Task: estimate the rVV10 result for HfSeTe [P3m1] (at 6 GPa).
Answer: atomic volume 25.0 A^3/atom

Task: estimate the r2SCAN result for La2Se3 [C2/c].
Answer: atomic volume 34.9 A^3/atom

Task: estimate the PBEsol result for hexagonal NaAlSi [P63/mmc, no. 194].
Answer: atomic volume 22.9 A^3/atom
Measurements on NaAlSi (P4/nmm) find a volume of 21.03 Å³/atom (diffraction).

Q: What does HSE06 give for rhombohedral CaAg2Au3 [R3m, no. 160]?
A: The atomic volume is 20.2 A^3/atom.

Q: What does r2SCAN give for TaNbTi2C3 [R3m]?
A: The atomic volume is 11.9 A^3/atom.

Task: estimate the HSE06 result for rhombohedral ordered Sc0.8Ga0.2N [R-3m, no. 166].
Answer: atomic volume 10.9 A^3/atom

Task: estimate the Stillinger-Weber (force field) result for CdZn2S3 [P3m1] (at 1.5 GPa).
Answer: atomic volume 21.0 A^3/atom

Task: estimate the PBEsol result for monoclinic SnSi3CGe3 [Pm, no. 6].
Answer: atomic volume 20.0 A^3/atom

Q: What does PBEsol give for trigonal Ta2W2MoN5 [P3m1, no. 156] ([0001] axis strained uniaxially by +2.4%)?
A: The atomic volume is 10.4 A^3/atom.

Task: estimate the BEEF-vdW result for trigonal NiPTe [P3m1, no. 156].
Answer: atomic volume 19.4 A^3/atom

Task: estimate the PBEsol result for orthorhombic K2SICl3Br2 [Fmm2, no. 42].
Answer: atomic volume 28.9 A^3/atom

Task: estimate the PBEsol result for tetragonal SrZnSn3 [I4mm, no. 107].
Answer: atomic volume 27.0 A^3/atom

Q: What does LDA give for rhombohedral tantalum(IV) sulfide [R-3m, no. 166] ([1-100] axis strained uniaxially by -1.6%)?
A: The atomic volume is 18.3 A^3/atom.
As measured, unstrained TaS2 (Fmm2) has a volume of 35.06 Å³/atom (diffraction).

Q: What does N12 give for orthorhombic Hf3TiIn [Imm2, no. 44]?
A: The atomic volume is 20.5 A^3/atom.

Task: estimate the PBEsol result for delafossite ScCuO2 [R-3m] (-2.4% uniaxial strain along [0001]).
Answer: atomic volume 12.5 A^3/atom
In the lab, unstrained ScCuO2 (R-3m) shows a volume of 12.75 Å³/atom (diffraction).

Q: What does r2SCAN give for CaZnSn [P63mc] (at 1.5 GPa)?
A: The atomic volume is 22.9 A^3/atom.
As measured, CaZnSn (P63mc) at ambient pressure has a volume of 23.86 Å³/atom (diffraction).

Q: What does AM05 give for tetragonal LaHf2Ga2 [I4/mmm, no. 139]?
A: The atomic volume is 22.6 A^3/atom.

Task: estimate the HSE06 result for Pt4AlGa3 [Im-3m].
Answer: atomic volume 14.7 A^3/atom

Task: estimate the PET-OMat-S (machine-learned potential) result for TiCrRu5Ir [Amm2] (at 16 GPa).
Answer: atomic volume 13.2 A^3/atom

Task: estimate the TM result for tetragonal IrAl5 [I4/mcm, no. 140].
Answer: atomic volume 16.3 A^3/atom

Q: What does PBEsol give for monoclinic ordered Mg0.4Zn0.6S0.4Se0.2Te0.4 [Cm, no. 8]?
A: The atomic volume is 24.6 A^3/atom.

Q: What does r2SCAN give for tetragonal ordered GaP0.4As0.6 [I-4m2, no. 119]?
A: The atomic volume is 21.7 A^3/atom.

Q: What does optPBE-vdW give for trigonal Ga3AsSb2 [P3m1, no. 156]?
A: The atomic volume is 28.3 A^3/atom.

Task: estimate the r2SCAN result for orthorhombic La2CuSbS5 [Ima2, no. 46].
Answer: atomic volume 21.7 A^3/atom